| Compound | Space group | System | Theory | Remark | Result | experimental value |
|---|---|---|---|---|---|---|
| cubic SrF2 | Fm-3m | +1.6% biaxial strain in the (110) plane, other dimensions held | PBEsol | - | mean NN distance 2.515 Å; minimum first-shell distance around F 2.515 Å; longest F bond length in the first coordination shell 2.533 Å | - |
| BaS | P63/mmc | +2.4% uniaxial strain along [1-100] | r²SCAN | without LO-TO splitting | highest phonon wavenumber at q = 0 (without LO–TO splitting) 230 cm⁻¹ | unstrained BaS (Fm-3m): highest zone-centre phonon 150 cm⁻¹ (infrared reflection TO mode) |
| MnBN₂ | P6̄m2, No. 187 | - | LDA | - | mean atomic volume 12.0 Å^3/atom | - |
| AsSbSeTe₂ | - | nanosheet | PBE | doubtful | ionisation energy 4.71 eV | - |
| diamond-cubic Ge | Fd-3m | - | LDA | - | mean atomic volume 22.6 Å^3/atom | volume 22.63 Å³/atom (diffraction) |
| Al₂SeS | P6̄m2, No. 187 | - | PBE+D3(BJ) | - | mean atomic volume 22.9 Å^3/atom | - |
| AgO | P42/mmc | +0.8% biaxial strain in the (001) plane | PET-OMAD-S (machine-learned potential) | - | lowest zone-centre optic mode frequency (negative when imaginary) 115.4 cm⁻¹ | - |
| α-lead(II) oxide | P4/nmm, No. 129 | - | PBEsol+D3(BJ) | - | theoretical direct band gap 2.212 eV | smallest direct gap 2.84 eV (300 K, optical absorption) |
| Ti3Mo5CN7 | Cm | +3.6% biaxial strain in the (010) plane, other dimensions held | PBE | - | density of electronic states g(E) within roughly 0.4 eV on either side of the Fermi level 0.422 states/eV per atom; elastic strain energy 58.69 meV atom⁻¹; average in-plane stress (tensile positive) 24.22 GPa | - |
| Ag₂AuAsCl₆ | Fm3̄m, No. 225 | - | PBEsol | - | mass density 4.784 g/cm³; mean NN distance 2.658 Å; unit-cell parameter a 9.907 Å; average distance from the Ag site to its 12 nearest neighbors 3.503 Å | - |
| BaPbZr₂O₆ | P4/mmm, No. 123 | - | GLLB-SC | - | theoretical direct band gap 6.218 eV | - |
| cadmium fluoride | - | nanosheet, both in-plane lattice constants changed by +2% | WC | - | electron effective mass 0.55 m₀ | - |
| WTaS₄ | P3̄m1, No. 164 | - | PET-OMat-S (machine-learned potential) | doubtful: it includes the strain energy of another functional's geometry | formation energy from the elements -0.91 eV per atom | - |
| TiZrO₄ | R3̄m, No. 166 | - | PBEsol | - | mean atomic volume 10.0 Å^3/atom | - |
| Ti₂SeTe₃ | P3m1, No. 156 | - | HSE06 | - | theoretical energy gap 0.00 eV | - |
| B₆N₅P | R3, No. 146 | - | GLLB-SC | - | hole conductivity effective mass (directional harmonic mean) 1.185 m₀ | - |